DFT results

AM05 run on CaCu5-type Ni5Y finished: formation energy per atom = -0.3 eV per atom [measured: formation enthalpy = -204.6 kJ/mol (298 K, experimental value quoted from Pasturel et al.)]
RPBE run on SnGePbSiO8 (space group Imm2, No. 44) (remark: doubtful: it includes the strain energy of another functional's geometry) finished: formation energy per atom = -1.3 eV per atom
PBE+D3(BJ) run on SnMo3S8 (space group P-6m2, No. 187) finished: formation energy per atom = -0.7 eV per atom
PBEsol run on Ni2ThGe2 (space group I4/mmm, No. 139) finished: formation energy per atom = -0.8 eV per atom
rSCAN run on SnSi3O8 (space group P2/m, No. 10) (remark: doubtful: it includes the strain energy of another functional's geometry) finished: formation energy per atom = -2.6 eV per atom
r2SCAN run on AlGaIn3As5 (space group R3m, No. 160) finished: formation energy per atom = -0.4 eV per atom
r2SCAN run on Al2In2SbPAs2 (space group P1, No. 1), ordered, space group P1, 56% unlike pairs finished: formation energy per atom = -0.4 eV per atom
PBE run on Ta2S5 (space group Cmmm) finished: formation energy per atom = -0.6 eV per atom
PBE run on Mg2Zn2SeTe3 (space group Fmm2) finished: formation energy per atom = -0.7 eV per atom
optB86b-vdW run on WMoS4 (space group Cm, No. 8) (remark: doubtful: it includes the strain energy of another functional's geometry) finished: formation energy per atom = -1.0 eV per atom
r2SCAN run on AlGa2N3 (space group R3, No. 146) finished: formation energy per atom = -1.0 eV per atom
vdW-DF-C09 run on ReVMo2S8 (space group P-6m2, No. 187) (remark: doubtful: it includes the strain energy of another functional's geometry) finished: formation energy per atom = -1.0 eV per atom
PET-OMat-S (machine-learned potential) run on Ge2SbInTe5 (space group P3m1, No. 156), ordered, space group P3m1, 10% unlike pairs (remark: doubtful: it includes the strain energy of another functional's geometry) finished: formation energy per atom = -0.1 eV per atom
PET-OMAD-S (machine-learned potential) run on Ag2LaLi (space group P4/mmm, No. 123) finished: formation energy per atom = -0.1 eV per atom
SevenNet-l3i5 (machine-learned potential) run on Au8Sb3As (space group P4mm, No. 99) finished: formation energy per atom = 0.0 eV per atom
PBEsol run on L12 AuNi3 finished: formation energy per atom = 0.1 eV per atom
PBE run on Pb5HgTe6 (space group P-6m2) finished: formation energy per atom = -0.3 eV per atom
PBEsol run on InGaAl2Sb4 (space group Cm) finished: formation energy per atom = -0.1 eV per atom
optB88-vdW run on SnGe3Te4 (space group Pm, No. 6) (remark: doubtful: it includes the strain energy of another functional's geometry) finished: formation energy per atom = -0.2 eV per atom
rev-vdW-DF2 run on InLiTe2 (space group P-4m2, No. 115) finished: formation energy per atom = -0.6 eV per atom
PW91 run on ZrSiC2 (space group P4/mmm, No. 123) finished: formation energy per atom = 0.2 eV per atom
LDA run on zincblende WN finished: formation energy per atom = -0.2 eV per atom [measured: WN (phase not stated): formation enthalpy = -24 kJ/mol]
r2SCAN run on PdGe (space group Pmma, No. 51) (remark: doubtful: it includes the strain energy of another functional's geometry) finished: formation energy per atom = -0.1 eV per atom
PBEsol run on NiFeSi4 (space group R-3m, No. 166) finished: formation energy per atom = -0.5 eV per atom